Calculated properties

Compound & Symmetry & Case & Method & Theoretical band-gap energy [eV] & observed \\
\hline
Sn3Se5S & R3 & sheet, 2 layers & HSE06@PBE & 1.42 & bulk Sn3Se5S (alloy, P-3m1): optical gap = 1.41 eV (300 K, piezoreflectance) \\
aluminum indium gallium nitride Al2InGa9N12 & Cm, No. 8 & - & HSE06@PBE & 3.26 & - \\
hexagonal cadmium sulphide & - & - & revPBE & 1.23 & band gap = 2.4 eV (295 K) \\
WSiC2(11-20) surface & P3m1, No. 156 & 7.8 Å slab & DFT-PBEsol & 0.00 & - \\
arsenolamprite (arsenic) & - & two-dimensional structure, 3 ML & r²SCAN+D3(BJ) & 0.41 & bulk As (orthorhombic, Cmce): band gap = 0.3 eV (approximate, electrical gap, conductivity vs temperature) \\
niobium phosphide & Fdd2, No. 43 & - & DFT (r2SCAN) & 0.00 & NbP (non-centrosymmetric tetragonal, I41md): band gap = 0 eV (metallic, no gap) \\
hafnia(100) surface & P4_2/nmc, No. 137 & 3.6 Å slab & DFT (LDA) & 3.70 & bulk HfO2 (phase not stated): band gap = 5.8 eV (approximate) \\
InAlPAs(11-20) surface & P3m1, No. 156 & 8.1 Å slab & DFT-PBEsol & 1.44 & - \\